{"compound": "(010)-oriented AgCd2InS4 surface", "space_group": "Cm, #8", "method": "the study of adsorption in HSE06 (starting from r2SCAN's structures)", "energy of adsorption of CO from the Heyd–Scuseria–Ernzerhof (HSE06) functional [eV]": -0.27}
{"compound": "Na3PdAs3", "space_group": "C2/m, #12", "method": "DFT (r2SCAN)", "volumetric mass density [g/cm³]": 4.50, "E_hull (compound itself excluded from the hull) [meV/atom]": 43, "cohesive energy [eV/atom]": 2.78, "DOS at the Fermi level [per eV per atom]": 0.30}
{"compound": "LaCo8Si5", "space_group": "I4/mcm, #140", "method": "DFT (r2SCAN)", "bulk elastic modulus [GPa]": 191}
{"compound": "SmGa2", "space_group": "P6/mmm, #191", "method": "r2SCAN+rVV10", "remark": "4f moments left out", "total magnetic moment per atom [μB/atom]": 0.0}
{"compound": "Zr6N5", "space_group": "C2/m", "system": "dilute Mg solute", "method": "DFT (r2SCAN)", "Mg solution enthalpy [eV]": 1.17, "dissolution energy of magnesium at saturation [eV]": 1.17, "lattice volume change per dissolved magnesium atom [Å^3]": -2.7}
{"compound": "HoCo4Ni", "space_group": "P-6m2, #187", "method": "DFT (r2SCAN)", "remark": "4f moments left out", "total magnetic moment per atom [μB/atom]": 1.1}
{"compound": "Sb3Te2", "space_group": "R-3m, #166", "method": "DFT (r2SCAN)", "average volume per atom [Å³/atom]": 32}
{"compound": "Au2SnO3", "space_group": "P212121, #19", "method": "DFT (r2SCAN)", "volumetric mass density [g/cm³]": 9.77, "E_hull (compound itself excluded from the hull) [meV/atom]": 420, "cohesive energy [eV/atom]": 3.62}
{"compound": "(11-23)-oriented Ni6ZnGa8 surface", "space_group": "R-3, #148", "method": "the study of adsorption in BEEF-vdW (on RPBE's structures)", "standard deviation of the hydrogen adsorption energy over the BEEF-vdW ensemble [eV]": 0.10, "BEEF-vdW ensemble spread in ΔE_ads(CO) [eV]": 0.11, "standard deviation of E_ads(H) − E_ads(CO) over the BEEF-vdW ensemble [eV]": 0.07}
{"compound": "TaMo2", "space_group": "Fmmm, #69", "method": "DFT (r2SCAN)", "total magnetic moment per atom [μB/atom]": 0.0}
{"compound": "(100)-oriented Sr2GaTaO6 surface", "space_group": "I4/m, #87", "method": "r2SCAN+rVV10", "surface energy γ [J/m^2]": 1.7}
{"compound": "HfSiTe4", "space_group": "Cmc21, #36", "method": "rev-vdW-DF2", "volumetric mass density [g/cm³]": 6.93, "E_hull (compound itself excluded from the hull) [meV/atom]": -4}
{"compound": "ZrZn15Sn16Sb16P16", "space_group": "P1", "method": "r2SCAN+rVV10", "average volume per atom [Å³/atom]": 27}
{"compound": "PrTiGe", "space_group": "P4/nmm, #129", "method": "DFT (r2SCAN)", "remark": "4f moments left out", "maximum magnetic moment on an individual atom [μB]": 0.86, "net magnetization [T]": 0.00, "absolute spin polarisation at the Fermi level [%]": 0.00}
{"compound": "TaNbSe", "space_group": "P4/nmm, #129", "method": "DFT (r2SCAN)", "resistivity ρ at 300 K [uOhm cm]": 88}
{"compound": "(113)-oriented Ti2GaGe3 surface", "space_group": "Amm2, #38", "method": "DFT (r2SCAN)", "remark": "on the second side of (113), next to Ge and Ti, at a higher saddle than the lowest, with the bond at 1.95 Å", "ETS for N2 dissociation in r2SCAN [eV]": 1.143}
{"compound": "CdS2O6F2", "space_group": "R-3, #148", "method": "r2SCAN+rVV10", "average volume per atom [Å³/atom]": 14}
{"compound": "MgZn2S3", "space_group": "Cmc21, #36", "system": "pH: 7", "method": "a Pourbaix diagram (r2SCAN, with tabulated energies of ions and oxides)", "thermodynamic driving force for aqueous decomposition at pH 7 and a potential of 0 V [eV/atom]": 0.21, "fraction of non-O, non-H atoms dissolved or released as gas at pH 7 and 0 V [%]": 33, "volume ratio of oxygen-containing solid products to the parent phase at pH 7 and 0 V": 0.0}
{"compound": "(211)-oriented Hf4Cd2N surface", "space_group": "Fd-3m, #227", "method": "r2SCAN+rVV10", "surface energy γ [J/m^2]": 1.9}
{"compound": "CdGaBO4", "space_group": "I-4, #82", "method": "hybrid DFT (HSE06)", "average volume per atom [Å³/atom]": 12}
{"compound": "La28FePd11", "space_group": "Cm, #8", "system": "dilute solid solution of iron", "method": "DFT (r2SCAN)", "solution energy E_sol of the solute [eV]": 0.64, "E_sol(dopant) at the solubility limit [eV]": 0.64, "change in supercell volume induced by a single dopant atom [Å^3]": -2.1}
{"compound": "Bi2OS2", "space_group": "P4/nmm, #129", "method": "hybrid DFT (HSE06)", "computed minimum direct band gap [eV]": 1.28, "expt.": "optical gap = 0.99 eV (from a Tauc plot that assumes a direct transition, at an unstated temperature, by diffuse reflectance, on a powder)"}
{"compound": "U2Pt2Sn", "space_group": "P42/mnm, #136", "method": "DFT (r2SCAN)", "surface energy γ of the lowest-energy face in its most stable termination [J/m^2]": 1.14, "WF of the most easily formed facet in its most stable termination [eV]": 3.59}
{"compound": "orthorhombic perovskite YbVO3", "method": "hybrid DFT (HSE06)", "computed minimum direct band gap [eV]": 1.42}